Al2BAs3 (P3m1, No. 156), -0.5% uniaxial strain parallel to [0001] | HSE06 hybrid DFT | computed smallest direct gap: 1.205 eV
CuBS2 (I-42d), +2% biaxial strain in the (110) plane | r2SCAN meta-GGA | computed band gap: 2.04 eV; vs experiment: CuBS2 (I-42d): optical gap 3.61 eV (at an unstated temperature, by diffuse reflectance, on a powder)
CaSiF6 (R-3, No. 148) | vdW-DF3-opt1 | electron effective mass: 0.57 electron masses
W8AlB3 (P422) | PET-OMat-S (machine-learned potential) | bulk modulus: 288 GPa
YB (R-3m, No. 166) | DFT (PBEsol) | volume: 16.6 Å³ per atom
CuTlSe2 (I-42d) | HSE06 hybrid DFT | formation energy: -0.33 eV per atom; vs experiment: formation enthalpy -97.91 kJ/mol (298 K, EMF with Cu4RbCl3I2 solid electrolyte)
K2CaH3F (Immm, No. 71), (001)-plane biaxial strain: +1%, cell clamped out of plane | DD-r2SCANH | computed smallest direct gap: 6.499 eV
ilmenite MgSnO3 | DFT-LDA (remark: without LO-TO splitting) | highest zone-center phonon: 631 cm⁻¹